GGA-PBE gives a sheet of WMo2S6 a valence band maximum below the vacuum level of 5.85 eV.
GGA-PBEsol predicts that Cu (Fm-3m, No. 225) has a density of states N(E) averaged over approximately EF ± 0.2 eV of 0.303 states/eV per atom, a Fermi-surface average of vF of 10.73 10⁵ m/s, an isotropic shear modulus μ (Hill approximation) of 60.67 GPa, a VRH Young's modulus of 162.9 GPa, a stiffness matrix element C11 of 214.6 GPa and a stiffness matrix element C12 of 151.7 GPa. Experimentally, Cu (Fm-3m) has a shear modulus of 46 GPa (fcc), a Young's modulus of 124 GPa (bulk), a C11 of 168.4 GPa (cubic, single crystal, 298 K) and a C12 of 123 GPa (fcc, single crystal, 298 K).
r²SCAN predicts that stannite CuZn2GaS4 (+1% [001] uniaxial strain) has a V/N of 19.1 Å3/atom. Experimentally, unstrained CuZn2GaS4 (I-42m) has a volume of 19.03 Å³/atom (299 K, diffraction).
r²SCAN predicts that MnCuTe2 (P-3m1, No. 164) (remark: doubtful: it includes the strain energy of another functional's geometry) has a formation energy of -0.26 eV/atom.